DFT results

With r²SCAN, we obtain for Cs2Zn2AsP (#187) (1:1 superlattice) an E_f of -0.55 eV atom⁻¹.

With GGA-PBEsol, we obtain for Mn2FeGa (P4/mmm) an atomic volume of 11.6 Å³/atom.

With r²SCAN, we obtain for PtMg3 intermetallic (#221) a density of 6.337 g/cm3, a ⟨dNN⟩ of 2.917 Å, an a-axis length of 4.126 Å and a mean bond length at the Mg site for 12-fold coordination of 2.917 Å.

Calculations on MoSi2-type Au2Al (#139) with r²SCAN+SOC yield an E_f of -0.33 eV atom⁻¹. In the lab, Au2Al (γ) shows a formation enthalpy of -104.7 kJ/mol.

With GGA-PBEsol, we obtain for Rb2MnBr2Cl2 (Cmm2) (2 + 2 superlattice) (remark: not the ground state) a K0 of 20 GPa.

With vdW-DF, we obtain for CaTiSb2 (calcium titanium antimonide) (#166) a density of states within about 0.4 eV of the Fermi energy of 0.483 states/eV per atom.

Calculations on Hf8VMo (P2/m) (1 + 1 superlattice) with MACE-MPA-0 (machine-learned potential) yield an E_f of 0.09 eV atom⁻¹.

Calculations on 3R-tantalum disulfide with r²SCAN+D3(BJ) yield an atomic volume of 19.4 Å³/atom. Experiment gives TaS2 (Fmm2) a volume of 35.06 Å³/atom (diffraction).

Calculations on BaPtInGe2 (barium platinum indium germanide) (#107) with MS2 yield a density of states within about 0.4 eV of the Fermi energy of 0.348 states/eV per atom.

With GGA-PBEsol, we obtain for CsKCAs2 (#12) (4:4 superlattice) (remark: doubtful) an electron effective mass m* of 1.05 m0.

With GGA-PBEsol, we obtain for MnFe3Co3Pt intermetallic (#25) (1:1 superlattice) an atomic volume of 11.6 Å³/atom.

Calculations on AlB2-type tantalum diboride with PET-OMAD-S (machine-learned potential) yield an atomic volume of 9.0 Å³/atom. When it is measured, the volume is 8.90 Å³/atom (diffraction).

With r²SCAN, we obtain for CaPt2BiSb (calcium platinum bismuth antimonide) (#11) a density of states within about 0.4 eV of the Fermi energy of 0.432 states/eV per atom.

Calculations on MoWIrPt5 (Amm2) (1 + 1 superlattice) with GGA-PBEsol yield an atomic volume of 14.9 Å³/atom.

With HSE, we obtain for MgHfNbC (magnesium hafnium niobium carbide) (#10) (1:1 superlattice) a density of states within about 0.4 eV of the Fermi energy of 0.443 states/eV per atom.

Calculations on Cr4In intermetallic (#87) with HSE (remark: not the ground state; doubtful: it includes the strain energy of another functional's geometry) yield an E_f of 1.13 eV atom⁻¹.

With HSE, we obtain for ScAlTe3 (scandium aluminum telluride) (#44) (1:1 superlattice) an E_f of -0.82 eV atom⁻¹.

Calculations on NbWFe2Co8 intermetallic (#115) (1:1 superlattice) with GGA-PBEsol yield an atomic volume of 11.4 Å³/atom.

With DFT-LDA, we obtain for SnSi2Ge2C (#6) (1:1 superlattice) (remark: doubtful: it includes the strain energy of another functional's geometry) an E_f of 0.35 eV atom⁻¹.

Calculations on TlAlPAs (Pmm2) with PET-OMat-S+D3(BJ) (machine-learned potential) yield an E_f of -0.09 eV atom⁻¹.

With WC, we obtain for Sc3TiPt2 intermetallic (#123) a density of states within about 0.4 eV of the Fermi energy of 0.964 states/eV per atom.

Calculations on Co2PtPdCu2 intermetallic (#115) with PBEsol+DMFT yield a calculated VBM–CBM gap of 0.00 eV.

With RPA@r²SCAN, we obtain for fluorite-type copper dialuminide an E_f of -0.18 eV atom⁻¹. Experiment gives CuAl2 (θ, I4/mcm) a formation enthalpy of -40.2 kJ/mol.

With GGA-PBEsol, we obtain for TiVB2 (titanium vanadium boride) (#26) (2:2 superlattice) a density of states within about 0.4 eV of the Fermi energy of 0.425 states/eV per atom.